cubic Rh (Fm-3m, no. 225) by GGA-PBEsol => mean density of states in a window of roughly ±0.2 eV centred on E$_{F}$ 1.273 states/eV per atom, average Fermi velocity 6.180 10⁵ m/s, C$_{11}$ 472.9 GPa, C$_{12}$ 209.6 GPa, C$_{44}$ 211.9 GPa, direction-averaged ω$_{p}$ 10.20 eV [observed: C11 412.6 GPa (single crystal, 300 K), C12 194 GPa (single crystal), C44 184.1 GPa (single crystal, 300 K), plasma energy 4.16 eV (from infrared Drude fit, optical)]
CsCrF5 (Pmc21) by PBE+U => formation energy -2.9 eV per atom
2H-CuAlO2 (P63/mmc), at 10 GPa by GGA-PBEsol => dilatation ΔV/V -5.052 %
PtSeTe (P3m1) by optB88-vdW => mean density of states in a window of roughly ±0.2 eV centred on E$_{F}$ 0.346 states/eV per atom
AuCl, 2D form by SCAN => VBM depth below vacuum 5.7 eV
tetragonal TiZrPbSrO$_{6}$ (P4mm, no. 99), constrained to the BaPbZrTiO$_{6}$ lattice by HSE => calculated band gap 3.3 eV
tetragonal Hf$_{2}$SeSCl$_{4}$ (P4/mmm, no. 123) by PET-MAD-S 1.6 (machine-learned potential) => shear modulus (VRH average) 30.67 GPa, VRH Young's modulus 78.24 GPa, C$_{11}$ 120.4 GPa, C$_{12}$ 12.68 GPa, C$_{13}$ 18.50 GPa, C$_{33}$ 198.4 GPa
BaHgSe2 (R-3m) by SevenNet-l3i5 (machine-learned potential) => incompressibility 19 GPa
Si3C5 (P-43m) by GGA-PBE => calculated density 3.230 g/cm³, mean nearest-neighbour (NN) spacing 1.746 Å, lattice parameter along the a axis 4.202 Å, mean C-site bond distance (CN = 4) 1.793 Å
trigonal TiCs$_{2}$F$_{6}$ (P-3m1, no. 164), constrained to the Tl$_{2}$TiF$_{6}$ lattice by GW (G0W0 from PBE) => calculated smallest direct gap 8.729 eV
MgCu2TiO4 (C2/m), +2% biaxial strain in the (100) plane by PET-MAD-S 1.6 (machine-learned potential) => strain energy 6.252 meV/atom, mean in-plane stress σ$_{∥}$ (positive = tensile) 4.293 GPa
monoclinic In$_{2}$Na$_{2}$GeS$_{6}$ (Cc, no. 9), uniaxial ε_[001] = +1.6%, ε$_{⊥}$ = 0 by GGA-PBEsol => mean nearest-neighbour (NN) spacing 2.411 Å, d$_{min}$(Ge–first shell) 2.219 Å, d$_{max}$ from Ge to its first coordination shell 2.244 Å
hexagonal Mg$_{2}$SbI (P-6m2, no. 187), at 0.5 GPa by WC => density of states at the Fermi energy 0.110 states/eV per atom
orthorhombic SnGe$_{2}$WO$_{8}$ (Cmm2, no. 35) by PET-MAD-S 1.6 (machine-learned potential) => shear modulus (VRH average) 113.2 GPa, VRH Young's modulus 284.8 GPa
PbSiGe2 (P3m1) by GGA-PBE => cell volume per atom 28 Å³ per atom
δ-MgB$_{2}$H$_{8}$, (100)-plane biaxial strain: -0.5% by r²SCAN => c 5.554 Å, calculated density 0.969 g/cm³, mean nearest-neighbour (NN) spacing 1.288 Å, d$_{min}$(B–first shell) 1.205 Å, d$_{max}$ from B to its first coordination shell 1.220 Å, lattice strain Δd/d$_{0}$ of the (100) planes 0.572 % [observed: unstrained MgB2H8 (P42nm): a = 5.44, c = 6.15 Å (synchrotron powder X-ray diffraction); unstrained MgB2H8 (δ, P42nm): density 0.987 g/cm³]
tetragonal Sn$_{2}$CO$_{2}$ (I-4m2, no. 119), at 1.5 GPa by GGA-PBE => cell volume per atom 15 Å³ per atom
ScGe$_{2}$SbSe$_{5}$, 2D form, biaxial strain ε$_{∥}$ = -3% by HSE => calculated smallest direct gap 1.003 eV
monoclinic PbGe$_{3}$Se$_{4}$ (Cm, no. 8), (010)-plane biaxial strain: +2% by HSE => calculated band gap 0.3 eV
rhombohedral Ag$_{4}$CaPSb (R3m, no. 160) by r²SCAN => mean density of states in a window of roughly ±0.2 eV centred on E$_{F}$ 0.135 states/eV per atom
NaCl-type SnSb by r²SCAN => lattice parameter along the a axis 6.139 Å, calculated density 6.903 g/cm³, mean nearest-neighbour (NN) spacing 3.070 Å, d$_{min}$(Sb–first shell) 3.070 Å, d$_{max}$ from Sb to its first coordination shell 3.070 Å [observed: a = 6.13 Å (NaCl type), density 6.94 g/cm³ (B1)]
orthorhombic CoVNb (Amm2, no. 38) by GGA-PBE => lattice parameter along the a axis 8.088 Å, cell length b 4.944 Å, c 8.381 Å
rutile-type RuO$_{2}$ by WC => mean density of states in a window of roughly ±0.2 eV centred on E$_{F}$ 0.558 states/eV per atom
B2 TiZn (Pm-3m) by BLYP => cell volume per atom 16 Å³ per atom